Computed values

- AlZn2AgSc4 in R-3m, neutral Sc-on-Al antisite, 32-atom simulation cell, with respect to the elemental phases: PET-OMat-S (machine-learned potential) defect formation energy 1.7 eV
- Ru3VGe2 in P4/mmm: DFT (PBEsol) wavenumber of the lowest-lying optical phonon at the Brillouin zone centre (negative if imaginary) 108.1 cm^-1
- SbSeCl in P2_1/m, 2D sheet, number of layers: 1: r²SCAN+D3(BJ) (remark: doubtful: it relaxed to a cell whose proportions differ from the given one's by over 8%) E_vac − E_VBM 6.7 eV
- Pd3Cu2In in Cmmm, (010) surface, 6.2 Å film: HSE06 hybrid DFT electronic DOS in a window of about ±0.2 eV centered on the Fermi energy 0.211 states/eV per atom
- Sn2NbS6 in P-31m: HSE06+D3(BJ) (remark: doubtful: it includes the strain energy of another functional's geometry) E_f -0.7 eV/atom
- Sc4CBi2 in I4/mmm: HSE06 hybrid DFT computed band gap Eg 0.0 eV
- Sn2GaSb in I-42d: MACE-MPA-0 (machine-learned potential) elastic stiffness constant C44 14.88 GPa, Poisson's ratio νH in the Hill approximation 0.379, Vickers hardness HV from an empirical formula 1.721 GPa, longitudinal sound velocity vl (polycrystalline) 3.272 km/s, aggregate shear-wave velocity VS 1.447 km/s, Debye temperature ΘD from the average sound velocity 152.0 K
- RhIrMg4Ge2 in P-6m2: r2SCAN meta-GGA electronic DOS in a window of about ±0.2 eV centered on the Fermi energy 0.276 states/eV per atom
- Cu2CaGe (10-10) in P6_3/mmc, 3.6 Å thick film: DFT (PBEsol) work function 3.3 eV
- orthorhombic GeS in Pnma: r²SCAN+rVV10 a-axis lattice constant 10.61 Å, b lattice parameter 3.602 Å, c 4.437 Å [measured: a = 10.481, b = 3.646, c = 4.299 Å (diffraction, on the paper's own axes)]
- ZrSnBr6 (11-20) in R-3, 6.8 Å thick film: r²SCAN+D3(BJ)-ATM surface formation energy 0.2 J/m^2
- Ta2MoWSi2C6 in Cm: AM05 (remark: doubtful: it includes the strain energy of another functional's geometry) E_f 0.3 eV/atom
- GaCa3N in Pm-3m, neutral Ga vacancy, simulation box of 35 atoms: DFT (PBEsol) electronic DOS in a window of about ±0.4 eV centered on the Fermi energy 0.672 states/eV per atom
- MgCd5Se6 in R3, S substituting for Se (site 2 of 4), 1 in 12: HSE06 hybrid DFT (remark: doubtful: it includes the strain energy of another functional's geometry) substitution energy 0.0 eV
- CaPd4In2, (100) film, about 8 Å thick (on the ordered crystal's own axes): EV93 work function 3.7 eV
- TiSbTe in Immm: r2SCAN meta-GGA electronic DOS in a window of about ±0.4 eV centered on the Fermi energy 0.258 states/eV per atom